DFT results

GGA-PBEsol gives CdZnTe2 (space group R-3m) an average volume per atom of 24.8 Å³/atom.

GGA-PBEsol predicts that tetragonal Ba122 (+1.6% strain applied along the [001] axis) has an average volume per atom of 18.9 Å³/atom. In the lab, unstrained BaFe2As2 (I4/mmm) shows a volume of 20.43 Å³/atom (293 K, diffraction).

GGA-PBE predicts that MnFe2Si (space group R-3m) (remark: doubtful) has an average volume per atom of 10.9 Å³/atom. Experimentally, MnFe2Si (Fm-3m) has a volume of 10.92 Å³/atom (diffraction).

GGA-PBEsol gives Ca2BiNbO6 (space group I4/m) an average volume per atom of 13.9 Å³/atom.

EAM (force field) predicts that L11 NiCu (-0.8% strain applied along the [1-100] axis) has an average volume per atom of 11.4 Å³/atom.

MACE-MPA-0 (machine-learned potential) predicts that lead metaantimonate (space group R-3m) has an average volume per atom of 13.6 Å³/atom. Experimentally, PbSb2O6 (P-31m) has a volume of 14.49 Å³/atom (diffraction).

rev-vdW-DF2 predicts that Ge2As2Te5 (space group P-3m1) has an average volume per atom of 27.6 Å³/atom.

Stillinger-Weber (force field) predicts that Cd2ZnSeTe2 (space group Imm2) has an average volume per atom of 29.9 Å³/atom.

RPBE predicts that BeZn3S3Se (space group R3m) has an average volume per atom of 20.5 Å³/atom.

DFT-LDA predicts that Zn3S2Se (space group Cc) (-2.4% strain applied along the [100] axis) has an average volume per atom of 19.2 Å³/atom.

GGA-PBEsol predicts that titanium nitride has an average volume per atom of 9.3 Å³/atom. Measurements on it find a volume of 9.51 Å³/atom (diffraction).

revPBE+D3 gives CdZnO2 (space group P3m1) ((10-10) in-plane biaxial strain of +1.5%) an average volume per atom of 14.9 Å³/atom.

r²SCAN predicts that cubic Laves phase HfV2 has an average volume per atom of 16.1 Å³/atom. Measurements on HfV2 (Fd-3m) find a volume of 16.54 Å³/atom (diffraction).

GGA-PBEsol gives gallium phosphide an average volume per atom of 20.1 Å³/atom. In the lab, it shows a volume of 20.24 Å³/atom (diffraction).

rev-vdW-DF2 gives Mn2Sb2O5 (space group P-3m1) (at 3 gigapascals) an average volume per atom of 13.1 Å³/atom.

PET-OMat-S (machine-learned potential) gives Li2CdSiSe4 (space group I-4) ((001) in-plane biaxial strain of -1.2%) an average volume per atom of 24.7 Å³/atom.

PET-MAD-S 1.6 (machine-learned potential) predicts that zirconium titanate (space group I41/amd) has an average volume per atom of 12.3 Å³/atom.

GGA-PBEsol predicts that TaP (space group P-6m2) (+2.4% biaxial strain in the (0001) plane) has an average volume per atom of 16.0 Å³/atom.

PET-OMat-S (machine-learned potential) gives Au3CuNi2Sn2 (space group Amm2) (-3.6% uniaxial strain along [100]) an average volume per atom of 17.2 Å³/atom.

rigid-ion Morse (force field) predicts that GeSnO4 (space group Cmmm) has an average volume per atom of 10.6 Å³/atom.

r²SCAN predicts that SnSi4C5 (space group R3m) (at 12 gigapascals) has an average volume per atom of 10.8 Å³/atom.

rigid-ion Morse (force field) predicts that SrAl2ZrO6 (space group R32) has an average volume per atom of 10.4 Å³/atom.

GGA-PBE predicts that 15R-zinc sulfide (space group R3m) ((0001) in-plane biaxial strain of -1%) has an average volume per atom of 19.9 Å³/atom. In experiments on unstrained ZnS (15-layer polytype, R3m), the volume is 19.85 Å³/atom (diffraction).

PET-OMAD-S (machine-learned potential) gives L12 AuAg3 an average volume per atom of 16.6 Å³/atom.

MACE-MPA-0 (machine-learned potential) predicts that Hf3TiO8 (space group P2/m) has an average volume per atom of 12.2 Å³/atom.

PET-OMat-S (machine-learned potential) gives Li2Ni3Ga (space group R-3m) ((10-10) in-plane biaxial strain of +2%) an average volume per atom of 13.4 Å³/atom.

MACE-MPA-0 (machine-learned potential) predicts that MnFe3 (space group Pm-3m) ((001) in-plane biaxial strain of +1.5%) has an average volume per atom of 11.2 Å³/atom.

PBE+U predicts that Na4V5O12 (space group P-3) has an average volume per atom of 11.3 Å³/atom.

DFT-LDA gives ScGaN2 (space group P4/mmm) (at 6 gigapascals) an average volume per atom of 9.9 Å³/atom.

PET-OMAD-S (machine-learned potential) predicts that YSc4N5 (space group I4/m) has an average volume per atom of 11.8 Å³/atom.

PET-OMat-S (machine-learned potential) gives zinc metastannate (space group C2/m) ((100) in-plane biaxial strain of +0.8%) an average volume per atom of 12.9 Å³/atom.

GGA-PBEsol predicts that Sr2BiTaO6 (space group Amm2) ((010) in-plane biaxial strain of -1%) has an average volume per atom of 16.3 Å³/atom.